Simulation summary

| formula | functional | Vickers hardness (empirical estimate) [GPa] | longitudinal speed of sound in a polycrystal [km/s] | transverse speed of sound in a polycrystal [km/s] | elastic Debye temperature [K] | observed |
|---|---|---|---|---|---|---|
| zincblende GaSb | PBE+rVV10L | 4.242 | 3.970 | 2.284 | 244.3 | Knoop hardness = 448 kgf/mm² (single crystal), longitudinal speed of sound = 4.3 km/s, transverse speed of sound = 2.52 km/s, Debye temperature = 265 K (bulk value) |
| ZB GaAs | optB88-vdW | 5.671 | 4.675 | 2.748 | 313.7 | Knoop hardness = 7.35 GPa (Knoop microindentation), longitudinal speed of sound = 5.24 km/s, transverse speed of sound = 3.35 km/s (300 K), Debye temperature = 345 K (calorimetric, low-temperature T^3 limit of the heat capacity) |